At the r²SCAN level, MgYCu4 [F-43m] shows a volume of 15.4 Å³ per atom.
According to r²SCAN+D3(BJ), Sb<sub>3</sub>TeS<sub>2</sub> [P-3m1, trigonal] has a theoretical smallest direct gap of 0.388 eV.
At the PBEsol level, Ba<sub>4</sub>PTe<sub>2</sub>Br [I4/mmm, tetragonal] shows an elastic modulus C<sub>33</sub> of 55.41 GPa, an elastic modulus C<sub>44</sub> of 10.89 GPa, a Poisson's ratio (Hill) of 0.270, a polycrystalline P-wave velocity of 3.311 km/s, a polycrystalline shear wave velocity of 1.859 km/s and a Debye temperature derived from elastic moduli of 181.4 K.
At the PBEsol level, VIn3O6 [R3] (spins alternating (10-10) planes) shows a net magnetic moment μ of 0.00 μB per atom.
According to RPA@r²SCAN, LaCuN<sub>3</sub> [R-3m, rhombohedral] has a formation enthalpy of 0.48 eV/atom.
According to LDA, Ti<sub>2</sub>FePt<sub>9</sub> [P4/mmm, tetragonal] (remark: not the ground state) has a net magnetic moment μ of 0.39 μB per atom.
According to PBE, Ho2V3Au [P63/mmc] has a formation enthalpy of -0.06 eV/atom.
According to rev-vdW-DF2, BaSr2S3 [C2/c] has a volume of 29.6 Å³ per atom.
According to HSE06+D3, CS<sub>2</sub> [Pa-3, cubic] has a theoretical smallest direct gap of 4.497 eV, a directional harmonic mean hole mass ⟨1/m<sub>h</sub>*⟩⁻¹ of 2.256 m0, an arithmetic mean of the Voigt and Reuss shear moduli of 1.61 GPa, a Hill-averaged Young's modulus of 4.14 GPa, an elastic modulus C<sub>11</sub> of 4.76 GPa and an elastic modulus C<sub>12</sub> of 2.51 GPa.
According to r²SCAN, Zn<sub>5</sub>S<sub>3</sub>Se<sub>2</sub> [R3m, rhombohedral] (-1.5% uniaxial strain along [0001]) has a volume of 20.6 Å³ per atom.
According to rVV10, 1T-PtS<sub>2</sub> (+3% biaxial strain in the (10-10) plane) has a volume of 19.8 Å³ per atom. As measured, unstrained PtS2 (P-3m1) has a volume of 18.26 Å³/atom (diffraction).
According to PBEsol+DMFT, D022 VPt3 [I4/mmm] (-1.5% biaxial strain in the (100) plane) has a largest screened d-shell local moment in the paramagnetic phase of 0.619 μ_B, a largest instantaneous d-shell magnetic moment of 1.958 μ_B and a mass enhancement factor of 1.360.
According to PBEsol, LiCrS<sub>2</sub> [C2/m, monoclinic] (at 3 GPa) has a largest on-site spin moment of 2.485 μ_B. Experiment gives LiCrS2 (P-3m1) at ambient pressure an ordered moment of 2.26 μB (powder, for Cr, neutron diffraction).
According to r²SCAN, TlCu<sub>2</sub>BiCl<sub>6</sub> [R-3, rhombohedral] has a volume of 29.6 Å³ per atom.
According to PBEsol, MoWTl2O8 [Pmmm] has a theoretical band gap E<sub>g</sub> of 0.00 eV.
At the LDA (VWN) level, MnS<sub>2</sub> [Fmm2, orthorhombic] shows a density of states N(E) averaged over approximately E<sub>F</sub> ± 0.2 eV of 0.732 states/eV per atom, a ⟨v<sub>F</sub>⟩ of 2.495 10⁵ m/s, a spin polarisation of the electronic states near the Fermi level of 60.00 % and a largest on-site spin moment of 1.501 μ_B. Measurements on MnS2 (pyrite, Pa-3) find an ordered moment of 5 μB (for Mn).
At the PBEsol level, Ga<sub>3</sub>Cd<sub>2</sub> [R-3m, rhombohedral] shows a lowest zone-center optical phonon frequency (negative if imaginary) of 51.38 1/cm.
At the PET-OMat-S (machine-learned potential) level, Sc<sub>6</sub>In<sub>2</sub>N [Fm-3m, cubic] shows an arithmetic mean of the Voigt and Reuss shear moduli of 52.24 GPa, a Hill-averaged Young's modulus of 127.4 GPa, an elastic modulus C<sub>11</sub> of 131.3 GPa, an elastic modulus C<sub>12</sub> of 47.79 GPa, an elastic modulus C<sub>44</sub> of 60.66 GPa and a Poisson's ratio (Hill) of 0.219.
At the PET-OMat-S (machine-learned potential) level, V<sub>4</sub>Al [Fmmm, orthorhombic] shows a lowest zone-center optical phonon frequency (negative if imaginary) of 74.15 1/cm.
At the MACE-MPA-0+D3(BJ) (machine-learned potential) level, C<sub>28</sub>H<sub>18</sub>N<sub>2</sub>O<sub>2</sub> [P2<sub>1</sub>/c, monoclinic] (at 4.5 GPa) (remark: doubtful: it relaxed to a cell whose proportions differ from the given one's by over 8%) shows a lowest zone-center optical phonon frequency (negative if imaginary) of 14.31 1/cm.
At the MS0 level, AgSn<sub>2</sub>Sb [Imma, orthorhombic] (remark: doubtful: it includes the strain energy of another functional's geometry) shows a formation enthalpy of 0.07 eV/atom.
According to PET-MAD-S 1.6 (machine-learned potential), In<sub>3</sub>AlGa<sub>2</sub>P<sub>3</sub>Sb<sub>3</sub> [P31m, trigonal] (P31m order with 33% unlike pairs) has a relative energy vs. the P31m ordering with 67% heteroatomic pairs of -0.788 meV/atom.
According to PBEsol, Ta<sub>2</sub>W<sub>4</sub>Mo [R-3m, rhombohedral] (-1.2% uniaxial strain along [0001]) has a volume of 16.1 Å³ per atom.
At the HSE06 level, Ge<sub>2</sub>N<sub>2</sub>O [Cmc2<sub>1</sub>, orthorhombic] shows a theoretical smallest direct gap of 4.606 eV.
According to r²SCAN+D4, kyanite (Al<sub>2</sub>SiO<sub>5</sub>) [P-1, triclinic] (-1.6% uniaxial strain along [100]) has a m<sub>e</sub>* of 0.42 m0.
At the MACE-MPA-0 (machine-learned potential) level, Fe<sub>2</sub>Ni<sub>9</sub>Ge [P4/mmm, tetragonal] shows a lowest zone-center optical phonon frequency (negative if imaginary) of 102.9 1/cm.
According to r²SCAN, CsGeO<sub>6</sub>I [P312, trigonal] has a m<sub>e</sub>* of 0.61 m0.
According to r²SCAN, CuAu-I ordered InGaAs2 [P-4m2] has a bulk elastic modulus of 65 GPa.
According to r²SCAN+D3(BJ), C<sub>2</sub>H<sub>8</sub>CdI<sub>2</sub>N<sub>4</sub>O<sub>2</sub> [P2<sub>1</sub>/c, monoclinic] has a formation enthalpy of -0.63 eV/atom.
According to HSE06+D3(BJ), TaW<sub>3</sub>SSe<sub>7</sub> [P3m1, trigonal] (-1.5% uniaxial strain along [11-20], other dimensions held) has a theoretical band gap E<sub>g</sub> of 0.00 eV.
According to SG4, Nb<sub>2</sub>Sn<sub>3</sub>SSe<sub>9</sub> [P3m1, trigonal] (+3% biaxial strain in the (0001) plane) has a density of states N(E) averaged over approximately E<sub>F</sub> ± 0.4 eV of 0.352 states/eV per atom.
At the MS2 level, Cs2MgSi [Cmcm] (remark: doubtful: it includes the strain energy of another functional's geometry) shows a formation enthalpy of 0.06 eV/atom.